Calculated properties

We ran GGA-PBEsol on trigonal platinum ditelluride (PtTe2) (space group P-3m1) and found that its ω_log is 12.2 meV and its λ⟨ω²⟩ is 66 meV².

When RbMoO3 (space group Pm-3m) is calculated with r²SCAN, from the optical spectrum, the ħω_p (Drude) is 4.95 eV.

We ran r²SCAN on tetragonal Tl4AuTe2I (space group I4/mcm) and found that its formation energy per atom is -0.29 eV atom⁻¹.

When tetragonal zirconium nitride bromide (ZrNBr) (space group I-4m2) is calculated with derived from perturbation theory for the dielectric response (r²SCAN), the maximum principal refractive index n_max is 2.42 and the maximum principal-axis Born charge Z* for Zr is 6.84 e.

We ran optB86b-vdW on rhombohedral Tl2PbGeI6 (space group R3) and found that its density ρ is 5.71 g/cm3 and its decomposition energy ΔE_d (compound minus competing phases) is 58 meV/atom.

We ran r²SCAN on KN3 (space group P2/m) and found that its mean atomic volume is 17.0 Å³/atom. When KN3 (I4/mcm) is measured, the volume is 16.62 Å³/atom (diffraction).

When CdI2-type germanium disulfide is calculated with HSE06, the calculated minimum direct band gap is 2.04 eV.

We ran r²SCAN+rVV10 on orthorhombic CsSnI2Cl (space group Pnma) and found that its mean atomic volume is 38.6 Å³/atom.